Simulation summary

According to r²SCAN, Lu2 O8 Se1 Zr1 (space group I4̄, No. 82) has a volumetric mass density of 7.54 g cm⁻³ and a cohesive energy of 6.10 eV atom⁻¹.
In the lab, B1 Ge1 Li1 O4 (I-4) shows a volume of 9.99 Å³/atom (diffraction). According to r²SCAN, B1 Ge1 Li1 O4 (space group I4̄, No. 82) has a mean atomic volume of 9.9 Å³/atom.
According to r²SCAN, Ag4 O7 P2 (space group Cm, No. 8) has a magnetic moment of 0.00 μB per atom.
At the r2SCAN+rVV10 level, Mn4 P2 S1 (space group R3̄m, No. 166) shows a magnetic moment of 0.00 μB per atom.